* orthorhombic MgAg₂GeS₄ (No. 40): PET-MAD-S 1.6+D3(BJ) (machine-learned potential) average volume per atom 22.0 Å3/atom
* cubic Pb₃SnSe₄ (No. 221): PET-OMAD-S (machine-learned potential) average volume per atom 27.9 Å3/atom
* orthorhombic BaSi (No. 63): PBE average volume per atom 31.7 Å3/atom; vs experiment: volume = 30.97 Å³/atom (diffraction)
* rhombohedral Sn₂S₃Te (No. 166): PBEsol average volume per atom 25.5 Å3/atom
* cubic GaN: rev-vdW-DF2 average volume per atom 11.8 Å3/atom; vs experiment: GaN (P63mc): volume = 11.52 Å³/atom (diffraction)
* monoclinic TiHf₂ZrO₈ (No. 6): PBE average volume per atom 19.8 Å3/atom
* zinc blende ZnS (No. 216): RPBE average volume per atom 21.3 Å3/atom; vs experiment: volume = 19.09 Å³/atom (diffraction)
* rhombohedral TiMg₂GeO₆ (No. 146): SevenNet-0 (machine-learned potential) average volume per atom 10.3 Å3/atom
* LiGaTe2 (P-4m2): PBEsol average volume per atom 29.1 Å3/atom
* monoclinic MoW (No. 11): MACE-MPA-0 (machine-learned potential) average volume per atom 15.9 Å3/atom
* Al2PSb (P-4m2): PBE average volume per atom 25.3 Å3/atom
* monoclinic Al₃Ga₂InPN₅ (No. 8): PBE average volume per atom 13.5 Å3/atom
* orthorhombic ZnGeAsP (No. 24): PET-OMat-S (machine-learned potential) average volume per atom 22.0 Å3/atom
* NiAs-type BiNi: PET-OMat-S (machine-learned potential) average volume per atom 19.6 Å3/atom
* hexagonal YTeCl (No. 186): PET-OMat-S (machine-learned potential) (remark: doubtful: it relaxed to a cell whose proportions differ from the given one's by over 8%) average volume per atom 35.5 Å3/atom
* rhombohedral CoPtOSe (No. 160): PBEsol average volume per atom 13.5 Å3/atom